| compound | space group | system | functional | remark | result | observed |
|---|---|---|---|---|---|---|
| VFeB₂ (010) | Amm2 | 9.0 Å thick layer | PBE | - | surface energy 3.60 J/m2 | - |
| ordered SnS₁.₅Te₀.₅ | Ima2 | Bi atom occupying a Sn lattice site (next to 4 S and 2 Te), with 25% bismuth | PBEsol | - | lattice constant a 7.490 Å; lattice constant b 11.20 Å; lattice constant c 7.425 Å; mean distance from the doped site to its 6 nearest neighbours 2.874 Å; change in volume per atom 3.075 % | - |
| LiCo2GaO4 | C2/m | (010) surface, 5.7 Å film | PBEsol | - | work function 4.38 eV | - |
| Al₃P₂As (100) | Pmn2₁ | 3.9 Å thick layer | HSE06@PBE | - | computed smallest direct gap 3.132 eV | - |
| PdNi4 | R-3m | (10-11) surface, 6.6 Å film | MEAM (force field) | - | surface energy 1.79 J/m2 | - |
| ordered Sn₀.₂₅Ge₀.₂₅Si₀.₅O₂ | Cmm2 | neutral Si vacancy (site 2 of 2), 24-atom host supercell | PBEsol | doubtful: the moment doesn't fit the electron count, so bands are partly filled on this k-mesh | computed widest gap near the Fermi level 2.477 eV; computed gap between filled and empty levels 0.000 eV | - |
| TiTaC₂ | P4/mmm | - | r2SCAN | - | density of states within about 0.4 eV of the Fermi level 0.282 states/eV per atom | - |
| In₂GaP₃ (100) | I4̄m2 | 8.2 Å thick layer | PBE+D3 | - | ionization energy 5.13 eV | - |
| ordered W₀.₅Mo₀.₅Se₁.₂₅Te₀.₇₅ | Cm | neutral Te antisite on the Se site (site 1 of 5), 24-atom cell, chemical potentials of the pure elements | LDA | doubtful: it includes the strain energy of another functional's geometry | formation energy 0.60 eV | - |
| Ga₂SbBi | R3m | - | PW91 | - | density of states within about 0.4 eV of the Fermi level 0.086 states/eV per atom | - |
| TiSi (titanium monosilicide) | - | (001) surface slab, thickness ~10 Å, Pt replacing the outermost Si atoms | PBE | - | net magnetic moment 0.10 μB/atom | - |
| C11b niobium disilicide (100) | - | 6.6 Å thick layer | MACE-MPA-0 (machine-learned potential) | - | surface energy 2.02 J/m2 | - |
| ordered In₀.₅Ga₀.₅Se₀.₅Te₀.₅ | Cm | free-standing 2D crystal, 1 ML | LDA | doubtful | electron affinity 4.18 eV | - |
| MgO | F-43m | - | PBE | - | computed smallest direct gap 3.824 eV | MgO (magnesia, Fm-3m): band gap 7.8 eV |
| MgHfSi2O7 | C2 | Cu substituting for Mg, 1 in 4 | MACE-MPA-0 (machine-learned potential) | - | substitution energy 5.00 eV | - |
| MnTe (manganese(II) telluride) | Cmc2₁ | - | HSEsol | - | computed widest gap near the Fermi level 2.745 eV; computed gap between filled and empty levels 2.745 eV; largest spin moment on one atom 4.392 μB | MnTe (P63/mmc): band gap 1.27 eV; MnTe (hexagonal NiAs type, P63/mmc): ordered moment 4.8 μB (for Mn, neutron diffraction) |
| ordered KTa₀.₅Nb₀.₅O₃ | P4/mmm | - | PBE | - | volume 13.1 Å³/atom | - |
| Ag3Sb | Pmm2 | - | PBEsol | - | lattice constant a 3.247 Å; lattice constant b 4.664 Å; lattice constant c 4.984 Å | a = 3.008, b = 4.828, c = 5.214 Å (diffraction, on the paper's own axes) |
| HfGe₂SiO₈ | P2 | neutral Ge vacancy (site 2 of 2), 24-atom host supercell | r2SCAN+rVV10 | - | net spin moment of the cell 4 μB; largest spin moment on one atom 0.661 μB | - |
| rutile germania (110) | - | 9.5 Å thick layer | PBE | - | electron affinity 6.43 eV | - |
| TiO₂ (titania) | P6₂22 | Br atom occupying an O lattice site, with 16.7% bromine | HSE06 | - | computed widest gap near the Fermi level 3.377 eV; computed gap between filled and empty levels 0.978 eV; net spin moment of the cell 1 μB; largest spin moment on one atom 0.333 μB | undoped TiO2 (anatase, I41/amd): band gap 3.2 eV (bulk) |
| cubic perovskite CsCdF3 | Pm-3m | neutral Cd vacancy, 40-atom cell | PBE | - | net spin moment of the cell 1.989 μB; largest spin moment on one atom 0.124 μB | - |
| C15 MgZn₂ | Fd3̄m | Ti atom occupying a Mg lattice site, sublattice concentration 1/8 | PET-MAD-S 1.6 (machine-learned potential) | - | substitution energy -0.19 eV | - |
| Hf₂Zr₃C₂N₃ | Immm | - | PBEsol | - | formation energy -1.62 eV/atom | - |